Calculated properties

compound	symmetry	expt.	functional	remark	result
ScAg3Sb2S6 (11-23) surface	R-3	-	r²SCAN	-	surface energy γ 0.35 J/m2
PbSO4F2	P2_1/c	-	r²SCAN+rVV10	-	density 5.41 g cm⁻³; ΔE vs. competing phases 131 meV/atom; cohesive energy (E_coh) 3.92 eV/atom
GeSe	Pnma	-	LDA	-	bulk modulus K 34 GPa
In2MgSe4	I-4	-	HSE06	-	calculated smallest direct band-gap energy Eg,dir 2.33 eV; density 4.66 g cm⁻³; ΔE vs. competing phases -15 meV/atom
Lu2C	P-3m1	-	r²SCAN	-	density 9.65 g cm⁻³; ΔE vs. competing phases 40 meV/atom; cohesive energy (E_coh) 5.87 eV/atom; N(EF) 0.54 per eV per atom
Mn2Sb	F-43m	-	r²SCAN	-	calculated bandgap 0.00 eV
Ti2K2O3Se2	C2/m	-	HSE06	-	volume 20.7 Å³/atom
ortho-II Cu6Y2Ba4O13	-	-	r²SCAN	-	largest atomic magnetic moment 0.47 μB; saturation magnetization 0.00 T; Fermi-level spin polarization magnitude 0.00 %; energetic preference for ferromagnetism over the lowest-lying alternative ordering -39 meV per magnetic atom
Ag2ZnSiS4	I-4	-	r²SCAN	-	total magnetic moment per atom 0.00 μB per atom
Sn5In36CuNi17Na	P1	-	r²SCAN	-	heat of formation -0.16 eV/atom
Pb2Li2TeSe2	R-3m	-	r²SCAN+rVV10	-	bulk modulus K 44 GPa
Ga2Zn4Mg2LiNaO10	P2_1	-	r²SCAN	-	volume 11.8 Å³/atom
In4ZnCdLi4Se4S6	P2_1/m	-	r²SCAN+rVV10	-	density 4.09 g cm⁻³; ΔE vs. competing phases 32 meV/atom; cohesive energy (E_coh) 3.48 eV/atom
V4RbO10	P-1	-	PBE0	-	calculated smallest direct band-gap energy Eg,dir 2.73 eV; density 3.57 g cm⁻³; ΔE vs. competing phases 22 meV/atom
Mg5GdSr5LiO12	P2_1	-	r²SCAN	the magnetic order is undecided	total magnetic moment per atom 0.29 μB per atom
CoAl2O4	Fd-3m	-	r²SCAN+U	-	bulk modulus K 211 GPa
Zn8Ni4Ca	I4/mmm	-	r²SCAN	-	volume 13.8 Å³/atom
orthorhombic CuGeO3	-	-	r²SCAN+U+rVV10	-	largest atomic magnetic moment 0.73 μB; saturation magnetization 0.00 T; energetic preference for ferromagnetism over the lowest-lying alternative ordering -14 meV per magnetic atom
AlSc2ZnCuO6	P2/m	-	r²SCAN	-	shear modulus μ 57 GPa; Young's modulus 155 GPa
rhombohedral CuLaO3	-	volume = 11.54 Å³/atom (diffraction)	r²SCAN+U	-	volume 11.5 Å³/atom
SnPt5Hf	P4/mmm	-	r²SCAN	-	density 17.29 g cm⁻³; ΔE vs. competing phases 4 meV/atom; cohesive energy (E_coh) 6.29 eV/atom; N(EF) 0.10 per eV per atom
VMoAl3Si	Pc	-	PBEsol	-	density 4.94 g cm⁻³; N(EF) 0.39 per eV per atom
NH4Cu2Mg2Br7	Pc	-	HSEsol	-	total magnetic moment per atom 0.00 μB per atom
B20 FeGe (201) surface	P2_13	-	r²SCAN	-	surface energy γ 1.17 J/m2